First-principles data

Crystal  Symmetry  Case  Method  Remark  Result  measured
stishovite (SiO2)  P42/mnm  (110) surface, 11.9 Å film  DFT (PBE)  -  ionization energy 7.84 eV  SiO2 (amorphous): ionisation energy 9.4 eV
hexagonal ZrTi2  P6/mmm, No. 191  neutral titanium-on-zirconium antisite, 36-atom supercell, Zr-rich conditions  PET-OMAD-S (machine-learned potential)  -  defect formation energy -0.03 eV  -
monoclinic CoPt (001) surface  C2/m, No. 12  film 17.7 angstroms in thickness  DFT (PBEsol)  -  surface energy 2.35 J/m2  -
spinel MgGa2O4  Fd-3m  neutral Mg-on-Ga antisite, 28-atom cell  PBE+D3  -  net spin moment of the cell 0.999 μB; largest spin moment on one atom 0.069 μB  -
triclinic In2Ga5As7  P1, No. 1  neutral gallium vacancy defect (site 3 of 5), supercell size: 28 atoms, reference: pure elements  DFT (PBE)  doubtful  defect formation energy 3.24 eV  -
cristobalite-like germanium diselenide (110) surface  I-42d, No. 122  film 12.2 angstroms in thickness  DFT-LDA  doubtful: it includes the strain energy of another functional's geometry  surface energy 0.62 J/m2  -
Pd2InAs  Pmn21  (100) surface, 5.3 Å film  DFT (PBEsol)  -  work function 4.52 eV  -
tetragonal W3MoO12  P4mm, No. 99  -  HSE06 hybrid DFT  -  calculated widest gap near the Fermi level 1.164 eV; calculated gap between filled and empty levels 1.164 eV  -
rhombohedral Zr2Ta3  R-3m, No. 166  neutral tantalum vacancy defect (14-fold site), 35-atom supercell, Zr-rich conditions  DFT (PBEsol)  -  defect formation energy 2.55 eV  -
monoclinic In2AlGaSb4  Pm, No. 6  -  DFT (PBEsol)  -  volume 31.7 Å³/atom  -
cubic Ni3S4 (trinickel tetrasulfide)  Fd-3m, No. 227  -  optB86b-vdW  -  density of states within about 0.4 eV of the Fermi level 0.577 states/eV per atom  -
LiCl  Immm  Se substituting for Cl, under +1.5% of biaxial strain in the (110) plane, 1 in 27  DFT (PBE)  doubtful: it includes the strain energy of another functional's geometry  substitution energy 3.50 eV  -
NaCl-type yttrium antimonide  -  -  optB88-vdW  -  volume 29.7 Å³/atom  volume 29.28 Å³/atom (diffraction)
HfTiO4 (hafnium titanate)  -  (100)-oriented slab, ca. 8 Å thick, outermost oxygen exchanged for sulfur  HSE06 hybrid DFT  -  calculated smallest direct gap 4.311 eV  -
GaAlBAs3  P3m1  (11-20) surface, 3.8 Å film  revPBE  doubtful: it includes the strain energy of another functional's geometry  surface energy 0.27 J/m2  -
trigonal CaGaGeH (11-20) surface  P3m1, No. 156  film 4.2 angstroms in thickness  r2SCAN meta-GGA  -  surface energy 0.84 J/m2  -